formula, symmetry, system, experimental value, functional, remark, E_form [eV per atom]
hexagonal Ge3Si, "P63mc, hexagonal", -, -, GGA-PBE, -, 0.03
zinc-blende NbN, -, -, "NbN (phase not stated): formation enthalpy = -236.4 kJ/mol, or -1.225 eV/atom (298.15 K)", r²SCAN, doubtful: it includes the strain energy of another functional's geometry, -0.89
LaSc2S4Cl, P4/mmm, -, -, GGA-PBE, -, -1.98
rhombohedral Mn2STe, "R-3m, rhombohedral", -, -, SCAN, doubtful: it includes the strain energy of another functional's geometry, -0.59
SrV4O8, C2/m, -, -, PBE+U, -, -2.63
CuPt-ordered Ga2AsSb, -, -, -, GGA-PBEsol, -, -0.18
hawleyite (CdS), -, -, "formation enthalpy = -147.6 kJ/mol (powder, 298 K, oxide melt drop solution calorimetry)", PET-OMat-S (machine-learned potential), -, -0.65
ZnCdNi4O8, I-4m2, -, -, GGA-PBE, -, -0.91
trigonal Ba2GeVS6, "P-3m1, trigonal", -, -, PET-OMat-S (machine-learned potential), -, -1.11
rhombohedral CuSbSe2, "R-3m, rhombohedral", -, "CuSbSe2 (Pnma): formation enthalpy = -98.5 kJ/mol (298 K, EMF)", r2SCAN+SOC, -, -0.11
tetragonal Al5Mn4Ta6, "P42/mnm, tetragonal", -, -, GGA-PBE, -, -0.11
tetragonal Ni2SSe, "P4mm, tetragonal", -, -, r²SCAN, doubtful: it includes the strain energy of another functional's geometry, -0.28
trigonal Ni3Si5Bi, "P3m1, trigonal", -, -, LDA, doubtful: it includes the strain energy of another functional's geometry, -0.33
hexagonal BiLi3, "P63/mmc, hexagonal", -, "BiLi3 (Fm-3m): formation enthalpy = -230 kJ/mol (298 K, thermochemical tables)", SCAN, -, -0.58
tetragonal PbMgO2, "P4/nmm, tetragonal", -, -, SevenNet-l3i5 (machine-learned potential), doubtful: it includes the strain energy of another functional's geometry, -1.69
tetragonal SnSi2, "I4/mmm, tetragonal", -, -, r²SCAN, -, 0.56
Na2LiGa3S3Se3, P31c, -, -, SevenNet-l3i5 (machine-learned potential), -, -0.77
orthorhombic GaMnBa2O5, "Ima2, orthorhombic", -, -, PBE+U, -, -2.60
trigonal Hg3Cd3S5Se, "P3m1, trigonal", -, -, GGA-PBE, doubtful: it includes the strain energy of another functional's geometry, -0.42
rhombohedral SnZn2GeO6, "R3, rhombohedral", -, -, r²SCAN, -, -1.71
trigonal B3AlN2As2, "P3m1, trigonal", -, -, GGA-PBE, -, -0.25
trigonal Cu2SSe, "P3m1, trigonal", -, -, r²SCAN, doubtful: it includes the strain energy of another functional's geometry, -0.24
monoclinic CoLaAs3, "C2/m, monoclinic", -, -, GGA-PBEsol, -, -0.35
ScBiSnTe4, -, two-dimensional (2D) nanosheet, -, GGA-PBE, -, -0.56